Computed values

Q: What does DFT-r2SCAN give for Ti6FeIn2 [Amm2]?
A: The magnetic moment is 0.0 μB/atom.

Task: estimate the r2SCAN+rVV10 result for C30H14CuF8O4 [P-1].
Answer: magnetic moment 0.0 μB/atom

Q: What does r2SCAN+U give for MgO4Ti2 [P1]?
A: The magnetic moment is 0.0 μB/atom.

Task: estimate the DFT-r2SCAN result for MnNiSi [P-62m].
Answer: magnetic moment 1.1 μB/atom
Experimentally, MnNiSi (Pnma) has a saturation moment per atom of 0.8733 μB (saturation magnetization).

Task: estimate the r2SCAN+rVV10 result for CoPd2Rb2S4 [Fmmm].
Answer: magnetic moment 0.0 μB/atom

Q: What does DFT-r2SCAN give for YSc5Al4 [P4/mmm]?
A: The magnetic moment is 0.1 μB/atom.

Q: What does DFT-r2SCAN give for In5Pd2Ti4 [P2/m]?
A: The magnetic moment is 0.0 μB/atom.

Q: What does r2SCAN+rVV10 give for C18H24CuN6O10 [P-1]?
A: The magnetic moment is 0.0 μB/atom.